Simulation summary

Crystal & Space group & Case & Theory & Remark & Result & measured \\
\hline
rhombohedral Pb$_{2}$ZrHfO$_{6}$ & R3m & - & r²SCAN & - & calculated electronic band gap 3.55 eV & - \\
AlAu & P-6m2 & 3 + 3 superlattice & PBEsol & - & cell volume per atom 16.7 Å^3/atom & - \\
rhombohedral SbGeSi$_{6}$ & R3 & - & optB88-vdW & - & calculated electronic band gap 0.00 eV & - \\
rhombohedral InGa$_{4}$PAs$_{4}$ & R3m & - & DD-r²SCANH & - & calculated electronic band gap 0.93 eV & - \\
cubic Ba$_{2}$ScAsO$_{6}$ & Fm$\bar{3}$m & - & HSE06 & - & calculated electronic band gap 4.64 eV & - \\
VPtAl2 & P4/mmm & - & SCAN & - & average DOS within approximately ±0.2 eV of the Fermi level 0.577 states/eV per atom; Fermi-surface average of v$_{F}$ 3.880 10⁵ m/s & - \\
γ''-NbNi$_{3}$ & - & - & PBEsol & - & average DOS within approximately ±0.4 eV of the Fermi level 0.522 states/eV per atom & - \\
C49 HfSi$_{2}$ & Cmcm & - & LDA & - & cell volume per atom 15.5 Å^3/atom & volume = 16.23 Å³/atom (diffraction) \\
Sr2La4Pd3Pt3 & I4/mmm & - & HSEsol & - & calculated electronic band gap 0.00 eV & - \\
trigonal HgCdS$_{2}$ & P3m1 & - & LDA & - & ΔE$_{f}$ -0.48 eV atom⁻¹ & - \\
MgPd3Ag2 & P-3m1 & - & PBEsol & - & average DOS within approximately ±0.2 eV of the Fermi level 0.206 states/eV per atom & - \\
monoclinic InAlPSb & P2$_{1}$/m & - & PBEsol & - & calculated electronic band gap 0.00 eV & - \\
tetragonal V$_{2}$Pd & P4/nmm & - & PBEsol & - & frequency of the lowest Γ-point optical mode (negative values denote imaginary frequencies) 87.96 cm^-1 & - \\
rhombohedral SnCd$_{4}$SeTe$_{4}$ & R3m & - & PBEsol & - & ΔE$_{f}$ -0.31 eV atom⁻¹ & - \\
PbSnZn2Te4 & C2/m & - & PBEsol & - & bulk modulus K 53 GPa & - \\
HfZr2SiC4 & P3m1 & - & PET-OMAD-S (machine-learned potential) & - & ΔE$_{f}$ -0.07 eV atom⁻¹ & - \\
tetragonal NiZnAl & P4$_{2}$/mmc & - & PBEsol & without LO-TO splitting & highest phonon wavenumber at q = 0 (without LO–TO splitting) 360 cm^-1 & - \\
Si5CGe4 & R3m & -3% uniaxial strain along [0001], other dimensions held & HSE06 & - & average DOS within approximately ±0.2 eV of the Fermi level 0.033 states/eV per atom; energy relative to the unstrained structure 12.61 meV atom⁻¹; axial stress under uniaxial loading (tensile positive) -7.192 GPa & - \\
tetragonal CaCuO$_{2}$ & P4/mmm & uniaxial strain ∥ [100]: -1% & r²SCAN & - & frequency of the lowest Γ-point optical mode (negative values denote imaginary frequencies) 137.7 cm^-1 & - \\
orthorhombic Ag$_{2}$SnSTe$_{2}$ & Cmc2$_{1}$ & - & HISS & - & calculated electronic band gap 0.87 eV & - \\
rhombohedral Cd$_{2}$SSe & R3m & ε$_{biax}$ = +3% in the (0001) plane, all other strains zero & HSE06 & - & calculated electronic band gap 1.55 eV & - \\
monoclinic CsRbOsO$_{2}$F$_{4}$ & Cm & (001)-plane biaxial strain: +3% & HSE06 & - & calculated electronic band gap 3.22 eV & - \\
trigonal In$_{2}$GaAsSb$_{2}$ & P3m1 & - & SG4 & - & ΔE$_{f}$ -0.06 eV atom⁻¹ & - \\
hexagonal GeSiC$_{2}$ & P$\bar{6}$m2 & uniaxial strain ∥ [11$\bar{2}$0]: -1% & GFN1-xTB (tight binding) & - & calculated electronic band gap 2.01 eV & - \\
rhombohedral PbSnO$_{3}$ & R$\bar{3}$ & - & PET-OMat-S (machine-learned potential) & - & cell volume per atom 17.9 Å^3/atom & PbSnO3 (Fd-3m): volume = 15.39 Å³/atom (diffraction) \\
CsRb4ICl4 & Imm2 & - & HSE06 & - & average nearest-neighbor distance around Cl (CN = 6) 3.429 Å & - \\
orthorhombic TaW$_{2}$Ge$_{6}$ & C222 & - & PBEsol & - & elastic-constant Debye temperature T$_{D}$ 415.6 K & - \\
cubic Li$_{2}$IrSb & F$\bar{4}$3m & - & SevenNet-0 (machine-learned potential) & - & cell volume per atom 15.4 Å^3/atom & - \\
Zr4In2CO & P-3m1 & - & PBEsol & - & bulk resistivity at room temperature 60.8 μΩ·cm & - \\
trigonal Mg$_{2}$Be$_{2}$SSe$_{3}$ & P3m1 & - & PBEsol & - & static ε$_{r}$ 7.9 & - \\
Cs3Na3As2 & R-3m & - & N12-SX & - & calculated electronic band gap 0.66 eV & - \\
tetragonal BaAl$_{2}$S$_{4}$ & I422 & - & PBEsol & doubtful & electron effective mass 0.62 m_0 & - \\